Simulation summary

| compound | space group | case | measured | theory | remark | result |
|---|---|---|---|---|---|---|
| rhombohedral KScTe2 | No. 166 | - | - | HSE12 | - | calculated band gap 1.86 eV |
| tetragonal Te4V5 | No. 87 | - | - | BEEF-vdW | doubtful | calculated band gap 0.00 eV |
| cubic Kr (krypton) | No. 225 | at p = 8 GPa | Kr (solid, Fm-3m) at ambient pressure: band gap 11.61 eV | MS0 | - | calculated band gap 9.14 eV |
| tetragonal Al4Mn | No. 87 | - | - | HSE12s | - | density of states within about 0.2 eV of the Fermi level 0.354 states/eV per atom; spin polarisation near the Fermi level -16.71 %; largest spin moment on one atom 4.367 μB |
| triclinic C9H9ClN2O2 | No. 2 | - | volume 10.20 Å³/atom (298 K, diffraction) | r2SCAN+D3(BJ)-ATM | - | volume 9.7 Å³ per atom |
| monoclinic Cd2Mg3O8Zn3 | No. 8 | at p = 6 GPa | - | HSE06@PBE | - | calculated smallest direct gap 2.082 eV |
| NiVO4 | Imma | +1.2% biaxial strain in the (001) plane | - | GGA-PBEsol | - | net magnetic moment 0.01 μB per atom |
| orthorhombic Ca3O4Zn | No. 38 | - | - | GGA-PBEsol | - | median energy of the optical transitions 7.565 eV |
| monoclinic ordered Ge0.5Sn0.5O2 | No. 5 | - | - | DFT-LDA | doubtful | hole mass (harmonic mean over directions) 4.565 m_e |
| tetragonal Mg7MnO8 | No. 123 | [110] axis strained uniaxially by -1% | - | HSE06 hybrid DFT | - | calculated band gap 2.30 eV |
| rhombohedral Ca2CdCo3 | No. 166 | - | - | GGA-PBEsol | - | longitudinal speed of sound in a polycrystal 4.642 km/s; transverse speed of sound in a polycrystal 2.389 km/s; elastic Debye temperature 310.6 K |
| monoclinic Co2CuNi | No. 11 | [100] axis strained uniaxially by -3% | - | r2SCAN meta-GGA | - | net magnetic moment 1.07 μB per atom |
| 1T-CCl2Sc2 | - | - | - | rev-vdW-DF2 | - | bulk modulus 49 GPa |
| tetragonal BiKSr | No. 129 | - | - | DFT-LDA | - | volume 42.2 Å³ per atom |
| orthorhombic CH3SiNO | No. 62 | at p = 6 GPa | - | rVV10 | without LO-TO splitting | highest zone-center phonon frequency 2311 cm⁻¹ |
| Hg6Zn4Se2TeS7 | Pm | - | - | Stillinger-Weber (force field) | - | volume 24.1 Å³ per atom |